With PBEsol, we obtain for In_Mg in MgY2C2 [P-6m2] (1 out of 7) a lattice parameter a of 3.737 Å, a unit-cell edge length c of 7.423 Å, a mean dopant–neighbour distance over the 3 closest atoms of 2.204 Å and a per-atom volume change ΔV/V_0 of 0.353 %.

Calculations on the (001) face of clinocervantite (SbO2) (t_film = 3.9 Å) with PBEsol yield a surface energy per unit area of 0.9 J/m2.

With PBE+D3, we obtain for BiSbSeTe2 [R3m] (remark: doubtful: it includes the strain energy of another functional's geometry) an enthalpy of formation of -0.2 eV atom⁻¹.

Calculations on the (001) surface of PdSb2 [Pa-3] (12.9 Å film) with PET-OMat-S (machine-learned potential) yield a surface energy per unit area of 0.5 J/m2.

As measured, bulk HfO2 (monoclinic, P21/c) has a smallest direct gap of 5.61 eV (powder, 300 K, diffuse reflectance). Calculations on the (010) surface of monoclinic HfO2 [P21/c] (10.3 Å film) with HSE06@PBE yield a theoretical E_g (direct) of 3.322 eV.

As measured, PtCu3 (Pm-3m) has a formation enthalpy of -43.2 kJ/mol. With LDA, we obtain for PtCu3 [P2/m] an enthalpy of formation of -0.1 eV atom⁻¹.

In experiments on undoped Sn3N4 (Fd-3m), the band gap is 1.6 eV (powder, soft X-ray absorption and emission spectroscopy). Calculations on Ge_Sn (site 1 of 2) in Sn3N4 [P31c] (1 out of 12) with HSE06 yield a theoretical max. energy gap near E_F of 1.607 eV and a theoretical electronic gap between occupied and empty levels of 1.607 eV.

Calculations on Zr substituting for Nb in WC-type NbN [P-6m2] (1 in 18) with SCAN yield an average DOS within approximately ±0.4 eV of the Fermi level of 0.168 states/eV per atom.